Calculated properties

orthorhombic Ta2Nb4AsP5 (Imm2, no. 44), (001) biaxial strain, ε = +0.75% | GGA-PBEsol | calculated energy band gap 0.00 eV
L12 Ni3Fe (Pm-3m), -4.5% biaxial strain in the (001) plane | DFT-LDA | calculated energy band gap 0.00 eV
orthorhombic PbGeO2 (Cmc21, no. 36) | DFT-LDA | calculated energy band gap 1.52 eV
rhombohedral Al7CCl12 (R-3, no. 148) | PBE+D3(BJ) | calculated energy band gap 0.00 eV
rhombohedral ZnHfO3 (R3c, no. 161) | HSE06@PBE | calculated energy band gap 5.40 eV
4H diamond (C) (P63/mmc) | HSE | calculated energy band gap 6.29 eV [experimental value: C (diamond, Fd-3m): band gap = 5.47 eV (300 K)]
rock-salt LiCl (Fm-3m) | HSE | calculated energy band gap 7.85 eV [experimental value: band gap = 9.4 eV (NaCl structure)]
NaHSO4 (P21/c), +1.2% shear strain between [100] and [010] | HSE06@PBE | calculated energy band gap 7.79 eV
orthorhombic In4AlP2Sb3 (Imm2, no. 44), (001) biaxial strain, ε = +0.5% | PBE0 | calculated energy band gap 1.19 eV
tetragonal InGaP2 (P-4m2, no. 115), in the unit cell of InGaAs2 | HSE | calculated energy band gap 1.29 eV [experimental value: unstrained InGaP2 (alloy, F-43m): band gap = 1.9 eV (295 K)]
monoclinic Al2TaNbO8 (Cm, no. 8) | mBJ | calculated energy band gap 4.37 eV
WMoS4, nanosheet, under an in-plane biaxial strain of +1% | r²SCAN | calculated energy band gap 1.60 eV